DFT results

AuKNa2O2 (I4mm) was studied in MACE-MPA-0 (machine-learned potential), where its V/N equals 18.8 A^3/atom. When AuKNa2O2 (Pnnm) is measured, the volume is 18.71 Å³/atom (diffraction).
Within DFT-PBEsol, LaScHf2O7 (C2/c) (C2 order with 33% unlike pairs) is found to have an electron effective mass of 0.57 m0.
cubic double perovskite Ba2NaO6Os was studied in DFT-r2SCAN, where its magnetic moment per atom equals 0.10 μB per atom. Experiment gives Ba2NaO6Os (Fm-3m) a saturation moment per atom of 0.02 μB (magnetization).
Within MACE-MPA-0 (machine-learned potential), Ga2La (P6/mmm) is found to have a K0 of 63 GPa.
Within DFT-PBE, NSc (P6_3mc) (keeping the GaN lattice) is found to have an average nearest-neighbour interatomic distance of 1.961 Å and a mean bond length between the Sc site and its 4 nearest neighbours of 1.969 Å.
Ga5AlP5Sb (P3m1) (on the lattice of Ga5AlAs5Sb) was studied in HSE03 (remark: doubtful: the step to a band edge, which was taken from another method's bands, may not hold here), where its calculated band gap Eg equals 0.00 eV.
monoclinic O2Zr (P2_1/c) was studied in MACE-MPA-0 (machine-learned potential), where its lowest Γ-point phonon frequency excluding acoustic modes (imaginary reported as negative) equals 96.37 cm-1.
AlBaHSi (P3m1) (-2.4% biaxial (0001) strain at constant perpendicular cell length) was studied in GW (G0W0@LDA), where its calculated min. direct gap equals 1.726 eV.